| Formula | Space group | Case | Method | Remark | Result | lab value |
|---|---|---|---|---|---|---|
| R8 Si | - | - | DFT-PBEsol | - | volume 18.0 Å3/atom | Si (Fd-3m): volume 20.02 Å³/atom (298 K, diffraction) |
| TiMo | Imma, orthorhombic | - | DFT-PBE | - | N(E) within ~0.2 eV of E_F 1.253 states/eV per atom; ⟨v_F⟩ 3.253 10⁵ m/s; isotropically averaged Drude plasma energy 5.171 eV; product of resistivity and electron mean free path, averaged over directions 7.415 10⁻¹⁶ Ω m² | - |
| In2O2ClBr | Pmm2, orthorhombic | - | DFT (LDA) | without LO-TO splitting | highest phonon wavenumber at q = 0 (without LO–TO splitting) 629 cm^-1 | - |
| Zr3Si3N8 | R3, rhombohedral | - | DFT-PBE | - | hole effective mass m_h* harmonically averaged over directions 1.981 m_e | - |
| YZn3C2 | P6/mmm, hexagonal | - | WC | - | N(E) within ~0.2 eV of E_F 0.411 states/eV per atom | - |
| wurtzite ZnSe | P63mc, hexagonal | - | HSE06@PBE | - | theoretical minimum vertical band gap 2.147 eV | band gap 2.8 eV (wurtzite, 300 K, direct) |
| Sn3PbGe4Si4 | Cm, monoclinic | +0.5% [010] uniaxial strain | PET-OMat-S (machine-learned potential) | - | volume 26.9 Å3/atom | - |
| MgSiN2 | R3m, rhombohedral | - | DFT-PBE | - | theoretical minimum vertical band gap 1.444 eV | MgSiN2 (Pna21): smallest direct gap 6.35 eV (film, optical transmittance) |
| Cu2GeO2 | C2/c, monoclinic | - | DFT (r2SCAN) | doubtful: it includes the strain energy of another functional's geometry | formation enthalpy -0.73 eV/atom | - |
| tetragonal SiS2 | I-42d, tetragonal | under biaxial strain of -0.75% in the (001) plane | DFT (r2SCAN) | - | E_strain 0.249 meV/atom; average in-plane normal stress (+ tensile, − compressive) -0.192 GPa | - |
| In | I4/mmm, tetragonal | at p = 2 GPa | RPBE | - | N(E) within ~0.2 eV of E_F 0.458 states/eV per atom; ⟨v_F⟩ 14.64 10⁵ m/s | - |
| Y2Sc5N7 | Immm, orthorhombic | [010], [001] shear strain component = +1.5% | MACE-MPA-0 (machine-learned potential) | - | E_strain 1.296 meV/atom; shear component of the stress tensor 2.217 GPa | - |